monoclinic Li$_{2}$Pb$_{3}$NpSe$_{6}$ in C2/m, No. 12
functional: r²SCAN+rVV10
magnetization M: 0.00 μB/atom

L21 Fe$_{2}$CrAl
functional: r²SCAN
magnetization M: 0.00 μB/atom
experiment: saturation moment per atom 0.3952 μB (2 K, SQUID)

monoclinic Ca$_{4}$Ru$_{2}$O$_{9}$ in P2$_{1}$/c, No. 14
functional: r²SCAN
magnetization M: 0.00 μB/atom

tetragonal ScTi$_{2}$Co$_{3}$ in P4/mmm, No. 123
functional: r²SCAN
magnetization M: 0.34 μB/atom

elpasolite Rb$_{2}$KCrF$_{6}$
functional: r²SCAN+U
magnetization M: 0.30 μB/atom

orthorhombic Zr$_{3}$Cu$_{2}$Zn in Cmmm, No. 65
functional: r²SCAN
magnetization M: 0.28 μB/atom

tetragonal Ag$_{6}$MnSe$_{4}$ in I$\bar{4}$2m, No. 121
functional: r²SCAN
magnetization M: 0.00 μB/atom

Zr2FeAs in P21/m
functional: r²SCAN
magnetization M: 0.00 μB/atom

tetragonal Ti$_{4}$VGa$_{3}$ in I4/mcm, No. 140
functional: r²SCAN
magnetization M: 0.30 μB/atom

trigonal CaMn$_{2}$Sb$_{2}$ in P$\bar{3}$m1, No. 164
functional: r²SCAN+rVV10
magnetization M: 0.00 μB/atom

hexagonal CeNi$_{5}$In in P6$_{3}$/mmc, No. 194
functional: r²SCAN
magnetization M: 0.10 μB/atom

monoclinic Li$_{4}$PaSe$_{4}$ in C2/m, No. 12
functional: r²SCAN
magnetization M: 0.00 μB/atom

tetragonal NbNi$_{14}$Sb in P4/mmm, No. 123
functional: r²SCAN
magnetization M: 0.00 μB/atom

tetragonal LaTiCo in P4/nmm, No. 129
functional: r²SCAN
magnetization M: 0.00 μB/atom

tetragonal ScNi$_{12}$ in I4/mmm, No. 139
functional: r²SCAN
magnetization M: 0.55 μB/atom

monoclinic Ni$_{5}$(TeO$_{3}$)$_{4}$Br$_{2}$ in C2/c, No. 15
functional: r²SCAN+U+rVV10
magnetization M: 0.00 μB/atom

rhombohedral Tl$_{2}$NiRh$_{3}$F$_{12}$ in R$\bar{3}$m, No. 166
functional: r²SCAN+U
magnetization M: 0.06 μB/atom

AmZrO3 in Pnma
functional: r²SCAN
magnetization M: 0.00 μB/atom

CeRhPO in P4/nmm
functional: r²SCAN
magnetization M: 0.00 μB/atom

triclinic Tc$_{2}$O$_{3}$F$_{2}$ in P$\bar{1}$, No. 2
functional: r²SCAN
magnetization M: 0.00 μB/atom

rhombohedral Li$_{3}$Cu$_{3}$MnO$_{8}$ in R$\bar{3}$m, No. 166
functional: r²SCAN
magnetization M: 0.00 μB/atom

orthorhombic NpOF in Pmmn, No. 59
functional: r²SCAN
magnetization M: 0.00 μB/atom

Ni4RhPt in P4/mmm
functional: r²SCAN
magnetization M: 0.75 μB/atom

orthorhombic Mn$_{6}$Co$_{5}$Ni in Immm, No. 71
functional: r²SCAN
magnetization M: 2.10 μB/atom

RuPt8 in I4/mmm
functional: r²SCAN
magnetization M: 0.62 μB/atom

tetragonal YVRu$_{2}$ in P4/mmm, No. 123
functional: r²SCAN
magnetization M: 0.06 μB/atom

triclinic C$_{12}$H$_{24}$MnN$_{6}$O$_{8}$ in P$\bar{1}$, No. 2
functional: r²SCAN+rVV10
magnetization M: 0.10 μB/atom

CuO in I4/m
functional: r²SCAN
magnetization M: 0.00 μB/atom

triclinic Ni$_{2}$Pt$_{3}$ in P$\bar{1}$, No. 2
functional: r²SCAN
magnetization M: 0.58 μB/atom

orthorhombic ZrNbCo in Fmmm, No. 69
functional: r²SCAN
magnetization M: 0.00 μB/atom

orthorhombic vanadium-gallium in Cmcm, No. 63
functional: r²SCAN
magnetization M: 0.00 μB/atom

tetragonal ordered Hf$_{1.5}$Ti$_{0.5}$Zn in P4mm, No. 99
functional: r²SCAN
magnetization M: 0.00 μB/atom